Computed values

We ran r2SCAN+D3 on orthorhombic LaFeO3 in Pnma and found that its lattice parameter a is 5.557 Å, its unit cell dimension b is 7.829 Å and its length of lattice vector c is 5.533 Å. As measured, LaFeO3 (Pnma) has a = 5.562, b = 7.852, c = 5.554 Å (powder XRD, on the paper's own axes).
We ran r2SCAN, harmonic on cubic perovskite strontium titanate (remark: without LO-TO splitting) and found that its top zone-centre optical mode is 536 cm⁻¹. When SrTiO3 (Pm-3m) is measured, the highest zone-centre phonon is 546 cm⁻¹ (cubic perovskite, earlier experimental reports).
When titanium beryllide in I4/mmm, tetragonal is calculated with HSE06 hybrid DFT, the compression modulus is 131 GPa. When it is measured, the bulk modulus is 136 GPa (ceramic, ultrasonic velocity).
When rock-salt barium telluride in Fm3̄m, cubic is calculated with HSE06 hybrid DFT, the calculated Eg (direct) is 2.74 eV.
We ran revPBE+D3 on brucite magnesium hydroxide in P3̄m1, trigonal and found that its lattice parameter a is 3.162 Å and its length of lattice vector c is 4.562 Å. Experimentally, Mg(OH)2 (P-3m1) has a = 3.131, c = 4.76 Å (brucite).
We ran DFT (PBEsol) on Pt₂Al₃ in P3̄m1, trigonal and found that its lattice parameter a is 4.205 Å and its length of lattice vector c is 5.181 Å. In experiments on Pt2Al3 (P-3m1), a = 4.207, c = 5.173 Å (Ni2Al3 type, powder XRD with LaB6 standard).
When spinel CuV₂S₄ is calculated with revPBE, the longitudinal velocity of sound is 5.70 km s⁻¹, the S-wave velocity VS is 2.86 km s⁻¹ and the Debye temperature TD is 368 K.
We ran r2SCAN meta-GGA on post-perovskite calcium iridate and found that its spin moment at the Ir site is 0.41 μ_B.